AM05 run on W2MoGeC4 in P3m1 finished: density of states within about 0.2 eV of the Fermi level = 0.523 states/eV per atom
r2SCAN meta-GGA run on intermetallic TaMoPtNi in Pmmm finished: density of states within about 0.2 eV of the Fermi level = 0.712 states/eV per atom, mean Fermi velocity = 3.868 10⁵ m/s, Drude plasma energy (mean over directions) = 5.288 eV, resistivity times mean free path, ρλ (mean over directions) = 9.544 10⁻¹⁶ Ω m²
HSEsol run on TaNbTi2C2 (tantalum niobium titanium carbide) in P3m1 finished: density of states within about 0.2 eV of the Fermi level = 0.797 states/eV per atom
r2SCAN50 run on MoS2Se2W in P1 finished: computed band gap = 3.3 eV; vs experiment: MoS2Se2W (alloy, P63/mmc): optical gap = 1.74 eV (nanostructure, UV-Vis absorbance)
r2SCAN meta-GGA run on Mn2CoIn in F-43m (remark: not the ground state) finished: lattice constant a = 6.170 Å, density = 8.019 g/cm³, mean distance to the nearest neighbour = 2.672 Å, shortest distance from In to its first shell of neighbours = 2.672 Å, longest distance from In to its first shell of neighbours = 2.672 Å; vs experiment: a = 6.142 Å (polycrystal, powder XRD)
r2SCAN meta-GGA run on intermetallic Au8MnCu3 in C2/m finished: net magnetic moment = 0.4 μB/atom
DFT (PBEsol) run on Cu3S5SeY3 in P31m (remark: without LO-TO splitting) finished: highest zone-center phonon frequency = 339 cm-1
r2SCAN meta-GGA run on AgBO4Zn2 in I-42m finished: mean electron effective mass = 0.30 m_e
r2SCAN+D3(BJ) run on SiTe2 in C2/c finished: highest zone-centre vibration of the computed cell = 413.4 cm⁻¹
r2SCAN meta-GGA run on Ta6AgAu3 in Amm2 (remark: without LO-TO splitting) finished: highest zone-center phonon frequency = 183 cm-1
LAK run on gamma′-Co3Ti, biaxial ε∥ = +1.2%, (110) plane (remark: doubtful) finished: density of states within about 0.2 eV of the Fermi level = 0.676 states/eV per atom, mean Fermi velocity = 2.962 10⁵ m/s, spin polarisation near the Fermi level = -91.60 %, largest spin moment on one atom = 1.439 μB
PBE0 run on trigonal silver fulminate (AgCNO) finished: computed smallest direct gap = 5.010 eV
sX-LDA run on CdZn3Te4 (cadmium zinc telluride) in Pmm2 finished: computed smallest direct gap = 1.701 eV
PET-OMAD-S (machine-learned potential) run on C2GaHf4Se in P-6m2 finished: lowest optical phonon at the zone centre (negative if imaginary) = 63.15 cm⁻¹
WC run on NaCl-type OSr, biaxial ε∥ = +1.2%, (110) plane finished: volume = 17 Å³/atom; vs experiment: unstrained OSr (Fm-3m): volume = 17.18 Å³/atom (diffraction)
TASK run on RbTlCuAuI4 in C2 finished: hole mass (harmonic mean over directions) = 3.488 m_e
HSE06 hybrid DFT run on CaCoOS in Cmc21, +3% shear strain between [010] and [100] finished: net magnetic moment = 0.0 μB/atom
r2SCAN+D3(BJ) run on GaSeI in C2/m, on the lattice of AlSeI finished: lowest optical phonon at the zone centre (negative if imaginary) = 30.50 cm⁻¹
DFT (PBEsol) run on Sm2O2S in P-3m1 finished: density of states within about 0.2 eV of the Fermi level = 2.988 states/eV per atom, spin polarisation near the Fermi level = 100 %, largest spin moment on one atom = 4.980 μB
PET-OMAD-S (machine-learned potential) run on AsLi6Sb in P-6m2 finished: formation energy = -0.7 eV/atom
DFT (PBEsol) run on intermetallic YAuIn in P-62m finished: density of states within about 0.2 eV of the Fermi level = 0.353 states/eV per atom
SCAN0 run on Pb2Ti3O8 in C2/m, +1.5% biaxial strain in the (010) plane finished: computed smallest direct gap = 4.180 eV
PET-OMat-S (machine-learned potential) run on CsRb2As (cesium rubidium arsenide) in Fm-3m finished: bulk modulus = 12 GPa
HSE06 hybrid DFT run on HgIn2Se2Te2 in P2 finished: highest zone-centre vibration of the computed cell = 203.9 cm⁻¹, energy of mixing from HgIn2Se4 and HgIn2Te4 in the P-42m structure = 6.275 meV/atom
WC run on AsPZr2 in R3m finished: computed band gap = 0.0 eV
r2SCAN meta-GGA run on I2LiO6Rb in Pm finished: computed smallest direct gap = 3.562 eV
DFT-LDA run on intermetallic W2RuPt in I4/mmm finished: density of states within about 0.2 eV of the Fermi level = 0.450 states/eV per atom, mean Fermi velocity = 7.021 10⁵ m/s
HLE17 run on BaPdH6 in R-3m finished: mean electron effective mass = 0.48 m_e
SevenNet-0 (machine-learned potential) run on Sc4ZrO4 in I4/m finished: bulk modulus = 160 GPa
DFT (PBEsol) run on GaInPoSe2 in Cc (remark: doubtful) finished: static dielectric constant = 12
optB88-vdW run on BaCd2F6 (barium cadmium fluoride) in Immm finished: formation energy = -3.0 eV/atom
SevenNet-l3i5 (machine-learned potential) run on Mg2Cd3Se2Te3 in Imm2, at 8 GPa finished: volume = 28 Å³/atom